DFT results

According to HSE06, ZrRh$_2$ (P6$_3$/mmc) (remark: without LO-TO splitting) has a maximum zone-center phonon frequency (no LO-TO splitting) of 212 1/cm.

According to r2SCAN, LaAgCdSb$_2$ (P3m1) (remark: without LO-TO splitting) has a maximum zone-center phonon frequency (no LO-TO splitting) of 143 1/cm.

At the AM05 level, Li$_2$O (Fm$\bar{3}$m) (biaxial ε$_∥$ = +0.8%, (110) plane) (remark: without LO-TO splitting) shows a maximum zone-center phonon frequency (no LO-TO splitting) of 524 1/cm. When unstrained Li2O (antifluorite, Fm-3m) is measured, the highest zone-centre phonon is 520 cm⁻¹ (powder, Raman spectroscopy).

According to PET-MAD-S 1.6 (machine-learned potential), InAl3N2As2 (P3m1) (remark: without LO-TO splitting) has a maximum zone-center phonon frequency (no LO-TO splitting) of 743 1/cm.

At the r2SCAN level, Fe$_2$BiSbO$_8$ (Immm) (remark: without LO-TO splitting) shows a maximum zone-center phonon frequency (no LO-TO splitting) of 704 1/cm.

According to HSE06, CsHgBiF$_6$ (P312) (remark: without LO-TO splitting) has a maximum zone-center phonon frequency (no LO-TO splitting) of 420 1/cm.

At the r2SCAN+D3(BJ) level, SiTe2 (Ibam) (remark: without LO-TO splitting) shows a maximum zone-center phonon frequency (no LO-TO splitting) of 413 1/cm.

According to r2SCAN, FrLuTe$_2$ (P6$_3$/mmc) (remark: without LO-TO splitting) has a maximum zone-center phonon frequency (no LO-TO splitting) of 154 1/cm.

According to r2SCAN, La$_4$O$_4$TeS (Cmmm) ((100)-plane biaxial strain: +1.6%, cell clamped out of plane) (remark: without LO-TO splitting) has a maximum zone-center phonon frequency (no LO-TO splitting) of 522 1/cm.

At the PBEsol level, InPS3 (Immm) (remark: without LO-TO splitting) shows a maximum zone-center phonon frequency (no LO-TO splitting) of 625 1/cm.

According to HSE06, Sr$_2$InSi (Amm2) (remark: without LO-TO splitting) has a maximum zone-center phonon frequency (no LO-TO splitting) of 237 1/cm.

According to SevenNet-0 (machine-learned potential), Hf$_2$TaSi$_6$ (C222) (remark: without LO-TO splitting) has a maximum zone-center phonon frequency (no LO-TO splitting) of 346 1/cm.

According to r2SCAN, ZrO$_2$ (Pca2$_1$) ((010)-plane biaxial strain: +1%, cell clamped out of plane) (remark: without LO-TO splitting) has a maximum zone-center phonon frequency (no LO-TO splitting) of 715 1/cm. Measurements on unstrained ZrO2 (monoclinic, P21/c) find a highest zone-centre phonon of 753 cm⁻¹ (powder, Raman spectroscopy).

At the r2SCAN level, In$_2$Al$_3$N$_5$ (R$\bar{3}$m) (remark: without LO-TO splitting) shows a maximum zone-center phonon frequency (no LO-TO splitting) of 747 1/cm.

At the r2SCAN level, Ti2PdCu (P4/mmm) (remark: without LO-TO splitting) shows a maximum zone-center phonon frequency (no LO-TO splitting) of 280 1/cm.

At the HSE06 level, Li$_3$PSe$_3$S (Cm) (remark: without LO-TO splitting) shows a maximum zone-center phonon frequency (no LO-TO splitting) of 527 1/cm.

According to rVV10, VInSbF$_6$ (P3) (biaxial ε$_∥$ = -1%, (0001) plane) (remark: without LO-TO splitting) has a maximum zone-center phonon frequency (no LO-TO splitting) of 396 1/cm.

According to LDA+SOC, MgHgTe2 (P3m1) (remark: without LO-TO splitting) has a maximum zone-center phonon frequency (no LO-TO splitting) of 267 1/cm.

At the PET-MAD-S 1.6+D3(BJ) (machine-learned potential) level, SC16 GaAs (remark: without LO-TO splitting) shows a maximum zone-center phonon frequency (no LO-TO splitting) of 257 1/cm. Experimentally, GaAs (F-43m) has a highest zone-centre phonon of 269 cm⁻¹ (far-infrared ellipsometry).

According to HSE06, TiMo$_2$N (P4/nmm) (remark: without LO-TO splitting) has a maximum zone-center phonon frequency (no LO-TO splitting) of 652 1/cm.

According to PBEsol, chalcopyrite CuGaTe$_2$ (I$\bar{4}$2d) (remark: without LO-TO splitting) has a maximum zone-center phonon frequency (no LO-TO splitting) of 205 1/cm.

At the r2SCAN+rVV10 level, GeBi$_4$Te$_7$ (P$\bar{3}$m1) (sheared by +3% between the [1$\bar{1}$00] and [0001] axes) (remark: without LO-TO splitting) shows a maximum zone-center phonon frequency (no LO-TO splitting) of 152 1/cm.

At the r2SCAN level, Nb$_5$W (Cmmm) (remark: without LO-TO splitting) shows a maximum zone-center phonon frequency (no LO-TO splitting) of 228 1/cm.

According to PET-OMAD-S (machine-learned potential), Rh$_3$Ag$_2$Sb (P$\bar{3}$m1) (biaxial ε$_∥$ = +1.2%, (0001) plane) (remark: without LO-TO splitting) has a maximum zone-center phonon frequency (no LO-TO splitting) of 221 1/cm.